DFT results

Compound; Symmetry; System; measured; Theory; Result
Ta2Nb; Fd-3m, No. 227; -; -; PBEsol; "Drude plasma energy ħω_p averaged over directions 3.671 eV; directionally averaged resistivity–mean free path product 11.17 10⁻¹⁶ Ω m²; Poisson's ratio ν_H in the Hill approximation 0.373; aggregate compressional wave velocity V_P 4.432 km/s; polycrystalline transverse sound velocity 1.992 km/s; Debye temperature from elastic constants 253.2 K"
AlSiTe3; C2/m, No. 12; -; -; GW (G0W0 from HSE06); computed bandgap energy 1.92 eV
Al2PdIr2FeTi2; P-4m2, No. 115; +2% isotropic strain within the (001) plane; -; MN15-L; net spin moment 0.15 Bohr magnetons per atom
ordered BiSI0.25Cl0.75; P3m1, No. 156; -; -; rVV10; electron effective mass 0.45 m0
In3Ni2; Immm; -; In3Ni2 (P-3m1): volume = 17.65 Å³/atom (diffraction); PET-OMat-S (machine-learned potential); mean atomic volume 18.6 Å^3/atom
BiTeCl; P63mc, No. 186; -; band gap = 0.7 eV (polar hexagonal layered, optical spectroscopy); LDA; computed smallest direct gap 0.963 eV
ordered Mg0.6Cd0.4Se; I-4m2, No. 119; -; -; vdW-DF-cx; formation enthalpy -0.96 eV/atom
Sr4GeSeI2; P2/m, No. 10; constrained to the Sr4GeTeI2 lattice; -; r²SCAN; minimum optical phonon frequency ω_min at the Γ point (imaginary modes negative) 36.49 cm⁻¹